Computed values

A (100) slab of Ga3PSb2 (I-4m2, tetragonal) (slab thickness = 8.5 Å) was studied in PBE, where its CBM depth below vacuum equals 4.21 eV. The (110) surface of AlN (Fm-3m) (5.7 Å film) was studied in PBEsol, where its surface formation energy equals 3.35 J m⁻². A (010) slab of ordered Sc0.5Al0.5N (C2/m, monoclinic) (slab thickness = 7.6 Å) was studied in LAK, where its CBM depth below vacuum equals 2.86 eV. Within PBE, a two-dimensional structure of BiSnSbTe4 is found to have a unit-cell parameter a of 4.401 Å and a thickness between the outermost atoms of 11.21 Å. Within r2SCAN+D3(BJ), a (10-10) slab of mercury(II) sulfide (P63mc, hexagonal) (slab thickness = 7.4 Å) is found to have a CBM depth below vacuum of 5.01 eV. Within r2SCAN, RuNiSi (P-62m) is found to have a unit-cell parameter a of 6.635 Å, a lattice parameter c of 2.872 Å, a density of 8.546 g/cc, an average nearest-neighbor distance ⟨dNN⟩ of 2.426 Å and a minimum nearest-neighbour distance of 2.371 Å. NbTiCN (P4/mmm, tetragonal) was studied in PBEsol (remark: doubtful: it includes the strain energy of another functional's geometry), where its formation energy from the elements equals -1.23 eV atom⁻¹. Within PBEsol, the (110) surface of TaNbN2 (Cmc21) (4.1 Å film) is found to have a work function φ of 3.07 eV. copper (Fm-3m, cubic) was studied in EAM (force field), where its atomic volume equals 11.8 Å3/atom. Measurements on it find a volume of 11.58 Å³/atom (diffraction). intermetallic LiAg2 (P2/m, monoclinic) was studied in PBE+D3 (remark: doubtful: it includes the strain energy of another functional's geometry), where its formation energy from the elements equals -0.14 eV atom⁻¹. The (010) surface of HfO2 (Pca21) (15.2 Å film) was studied in LDA (remark: doubtful: it includes the strain energy of another functional's geometry), where its surface formation energy equals 2.17 J m⁻². Within PBEsol, Al3As2Sb (I-4m2, tetragonal) is found to have a computed energy gap of 1.08 eV.